Computed values

According to revPBE, hcp hafnium metal(10-10) surface (space group P6_3/mmc, hexagonal) (10.9-Å-thick slab) has an electron work function of 3.79 eV. Measurements on Hf (P63/mmc) find a work function of 3.65 eV. At the revPBE level, a 2D form of ordered TaTe0.5S1.5 shows an electron work function of 5.27 eV. At the GGA-PBE level, rhombohedral HfZrCN(11-20) surface (space group R3m, rhombohedral) (6.5-Å-thick slab) shows an electron work function of 3.30 eV. At the PBE+D3(BJ) level, a 2D form of trigonal ZrTe2 (zirconium(IV) telluride) (space group P-3m1, trigonal) (4-layer stack) shows an electron work function of 4.88 eV. At the WC level, a 2D form of PdTa2Se5 shows an electron work function of 5.09 eV. According to HSE, a (001) film of YAs (about 12 Å thick) (remark: doubtful: this k-mesh is coarse for a metal) has an electron work function of 4.03 eV. According to GGA-PBEsol, rhombohedral ordered W0.8Mo0.2(0001) surface (space group R-3m, rhombohedral) (9.1-Å-thick slab) has an electron work function of 4.25 eV. At the GGA-PBEsol level, arsenopyrite-type RuSbS(001) surface (8.6-Å-thick slab) shows an electron work function of 4.66 eV. According to GGA-PBEsol, monoclinic ordered CoGe0.5Si0.5(100) surface (space group P2_1, monoclinic) (8.9-Å-thick slab) has an electron work function of 4.59 eV. At the revPBE level, the (100) surface of tetragonal Cu3Si (tricopper silicide) (space group I4/mmm, tetragonal) (7.2-Å-thick slab) shows an electron work function of 4.45 eV. According to GGA-PBEsol, the (001) surface of rock-salt ScSe (space group Fm-3m) (13.5 Å film) has an electron work function of 3.21 eV. At the GGA-PBEsol level, tetragonal VAuZn2(110) surface (space group P4/mmm, tetragonal) (3.9-Å-thick slab) shows an electron work function of 4.47 eV. According to vdW-DF-C09, the (100) surface of NiAl (space group C2/m) (10.7 Å film) has an electron work function of 4.32 eV. Measurements on NiAl (CsCl structure (B2), Pm-3m) find a work function of 4.81 eV ((110) face, photoemission low-energy cutoff). According to GGA-PBE, orthorhombic ordered TaAs0.5P0.5(010) surface (space group Imm2, orthorhombic) (8.5-Å-thick slab) has an electron work function of 4.70 eV. According to BLYP, tetragonal HfTaC2(110) surface (space group P4/mmm, tetragonal) (4.6-Å-thick slab) has an electron work function of 2.63 eV. According to GGA-PBE, NiAs-type chromium monoantimonide(11-20) surface (space group P6_3/mmc, hexagonal) (6.0-Å-thick slab) has an electron work function of 4.48 eV. According to DFT-LDA, a 2D form of monoclinic TaSn3Se8 (space group C2/m, monoclinic) (1 monolayer) has an electron work function of 5.72 eV. At the GGA-PBEsol level, trigonal ordered Ge0.5SiSn0.5C(11-20) surface (space group P3m1, trigonal) (7.0-Å-thick slab) shows an electron work function of 4.75 eV. At the PBE+D3 level, rhombohedral CuZn(11-20) surface (space group R-3m, rhombohedral) (5.3-Å-thick slab) shows an electron work function of 4.25 eV. According to GGA-PBE, the (10-10) surface of hexagonal ReB2 (space group P63/mmc) (10.0 Å film) has an electron work function of 4.63 eV. According to GGA-PBEsol, a (110) slab of CoHf (thickness ~9 Å, Al replacing the outermost Hf atoms) has an electron work function of 4.64 eV. According to DFT-LDA, a sheet of SnGeH (with F for the outermost H) has an electron work function of 7.02 eV. According to PBE+D3(BJ), a 2D form of orthorhombic arsenic (2-layer stack) has an electron work function of 4.14 eV. In experiments on As (R-3m), the work function is 3.75 eV (photoelectric). According to r²SCAN, the (101) surface of tetragonal TiSb2 (titanium diantimonide) (space group I4/mcm, tetragonal) (6.6-Å-thick slab) has an electron work function of 4.44 eV.